First-principles data

Q: What does GGA-PBEsol give for Heusler Mn2VAl?
A: The volume is 11.8 Å^3/atom.

Q: What does GGA-PBEsol give for EuSe2 (europium diselenide) [I4/mcm]?
A: The volume is 24.4 Å^3/atom.

Measurements on HgIn2S4 (Fd-3m) find a volume of 22.57 Å³/atom (diffraction).
Q: What does optB86b-vdW give for HgIn2S4 [Fd-3m]?
A: The volume is 23.5 Å^3/atom.

Experimentally, HgCl (I4/mmm) has a volume of 27.35 Å³/atom (diffraction).
Task: estimate the AM05 result for HgCl [I4/mmm].
Answer: volume 29.9 Å^3/atom

Measurements on Cu3PS4 (Pmn21) find a volume of 17.52 Å³/atom (diffraction).
Q: What does r²SCAN give for enargite-type copper(I) tetrathiophosphate?
A: The volume is 17.1 Å^3/atom.

Experimentally, Ca2Fe2O5 (Pnma) has a volume of 12.40 Å³/atom (diffraction).
Q: What does r²SCAN give for brownmillerite dicalcium ferrite?
A: The volume is 12.3 Å^3/atom.

Experiment gives Ca2Ge (P63mc) a volume of 31.39 Å³/atom (diffraction).
Q: What does revTPSS give for orthorhombic dicalcium germanide?
A: The volume is 27.6 Å^3/atom.

Measurements on ScNi (Pm-3m) find a volume of 15.94 Å³/atom (diffraction).
Q: What does LAK give for ScNi [Pm-3m]?
A: The volume is 16.2 Å^3/atom.

Task: estimate the GGA-PBE result for Co2MnGe [Fm-3m].
Answer: volume 11.8 Å^3/atom

Task: estimate the PET-OMATPES (a learned potential that was trained on r²SCAN), at its own relaxed structure and not DFT's result for rocksalt hafnium(IV) carbide [Fm-3m].
Answer: volume 12.4 Å^3/atom

As measured, Ho (P63/mmc) has a volume of 31.12 Å³/atom (diffraction).
Q: What does vdW-DF-cx give for hcp holmium?
A: The volume is 29.7 Å^3/atom.

Experimentally, ZrRh3 (Pm-3m) has a volume of 15.06 Å³/atom (diffraction).
Task: estimate the rVV10 result for L12 ZrRh3 [Pm-3m].
Answer: volume 15.9 Å^3/atom